Calculated properties

| Compound | Space group | System | lab value | Method | Remark | Result |
|---|---|---|---|---|---|---|
| In₃Al₃P₅As | P3m1 | - | - | MACE-MPA-0 (machine-learned potential) | - | bulk modulus B_0 76 GPa |
| WHfS4 | P-6m2 | on the lattice of WVS4 | - | r2SCAN | - | electronic DOS in a window of about ±0.2 eV centered on the Fermi energy 0.120 states/eV per atom |
| ZnSiN₂ | P3m1 | - | - | PBEsol | - | second-order elastic constant C13 91.19 GPa; second-order elastic constant C33 396.9 GPa; second-order elastic constant C44 71.71 GPa; polycrystalline Poisson's ratio ν (Hill average) 0.282; isotropic aggregate V_P 7.976 km s⁻¹; transverse elastic wave velocity in the polycrystal 4.394 km s⁻¹ |
| LaY₂LuO₆ | P3m1 | ε_[0001] = +1.5%, uniaxial | - | PBE | - | volume 14.3 Å^3/atom |
| WMoS₂Te₂ | P6̄m2 | biaxially strained by +1.6% in the (0001) plane | - | rVV10 | - | calculated band gap 0.00 eV |
| Sc₄AgPb | P6̄m2 | - | - | SevenNet-0 (machine-learned potential) | without LO-TO splitting | highest-frequency Γ mode without LO–TO splitting 217 1/cm |
| MoSSe | P-6m2 | - | - | LDA (VWN) | - | calculated lowest direct bandgap 0.905 eV |
| orthorhombic SiSe₂ | Ibam | - | volume = 28.25 Å³/atom (diffraction) | SevenNet-0+D3(BJ) (machine-learned potential) | doubtful: it relaxed to a cell whose proportions differ from the given one's by over 8% | volume 26.7 Å^3/atom |
| ZrSi₃O₈ | C2/m | - | - | LDA | - | calculated band gap 2.93 eV |
| TiFeO₃ | R3c | ε_[0001] = +2.4%, uniaxial | unstrained TiFeO3 (LiNbO3-type, R3c): a = 5.124, c = 13.747 Å (hexagonal setting, synchrotron powder XRD); unstrained TiFeO3 (wangdaodeite (LiNbO3 type), R3c): density = 4.9 g/cm³ | PBE | - | unit-cell edge length a 5.075 angstrom; cell length c 14.15 angstrom; crystal density 4.789 g cm⁻³; mean nearest-neighbour (NN) spacing 1.939 angstrom; shortest center-to-vertex distance in the Fe coordination polyhedron 2.054 angstrom; distance from iron to the furthest atom in its first coordination sphere 2.127 angstrom |
| CsTe₂O₆ | R3̄m | - | band gap = 1.36 eV (powder, diffuse reflectance) | PBEsol | - | calculated lowest direct bandgap 0.449 eV |
| NaGaSe₂ | I4/mcm | fixed NaGaTe₂ cell | - | r2SCAN | - | minimum optical phonon frequency ω_min at the Γ point (imaginary modes negative) -67.16 1/cm |
| Li2Au3F6 | C2/m | - | - | optB88-vdW | doubtful: it relaxed to a cell whose proportions differ from the given one's by over 8% | electronic DOS in a window of about ±0.4 eV centered on the Fermi energy 0.429 states/eV per atom |
| bcc Ir | - | - | Ir (Fm-3m): Young's modulus = 517 GPa (polycrystal, annealed), Poisson's ratio = 0.26; Ir (fcc, Fm-3m): shear modulus = 210 GPa (293 K) | MEAM (force field) | doubtful: the cell is unstable against strain in DFT | arithmetic mean of the Voigt and Reuss shear moduli 140.8 GPa; aggregate Young's modulus Y (VRH) 358.0 GPa; polycrystalline Poisson's ratio ν (Hill average) 0.271 |
| InGaCdO₄ | R3m | - | - | r2SCAN+rVV10 | - | calculated band gap 0.99 eV |
| Al₂SnO₅ | Cmcm | biaxially strained by -0.8% in the (001) plane | - | PBEsol | - | calculated band gap 3.30 eV |
| Pb₃ZrTi₂O₉ | P4mm | - | - | r2SCAN0 | - | calculated band gap 4.16 eV |
| SiGe | R3̄m | ε_[112̄0] = -1%, uniaxial | Si0.5Ge0.5 (diamond-type random alloy, Fd-3m): highest zone-centre phonon = 490 cm⁻¹ (film, 300 K, Raman scattering) | GFN1-xTB (tight binding) | without LO-TO splitting | highest-frequency Γ mode without LO–TO splitting 389 1/cm |
| thortveitite-type Lu₂Si₂O₇ | - | - | - | PBE | doubtful | E_form -3.29 eV/atom |
| SiGe₃O₈ | Immm | under 3 GPa | - | PBEsol | - | directional harmonic mean hole mass ⟨1/m_h*⟩⁻¹ 1.230 m_e |
| Ba₂TiWO₆ | P4/mmm | - | - | PBE | - | electronic DOS in a window of about ±0.2 eV centered on the Fermi energy 0.281 states/eV per atom |
| ScGa₂AlN₄ | P4̄2m | biaxially strained by +0.5% in the (001) plane | - | PBEsol | - | directional harmonic mean hole mass ⟨1/m_h*⟩⁻¹ 1.642 m_e; strain energy E_s 0.342 meV per atom; average in-plane normal stress (+ tensile, − compressive) 0.996 GPa |
| Ag₂Cu₃Se₄ | P4̄3m | biaxially strained by +1.6% in the (001) plane | - | r2SCAN | doubtful | electronic DOS in a window of about ±0.2 eV centered on the Fermi energy 0.736 states/eV per atom |
| W₃MoO₁₂ | Pmm2 | ε_[010] = +1.6%, uniaxial | - | PBE | - | calculated band gap 0.35 eV |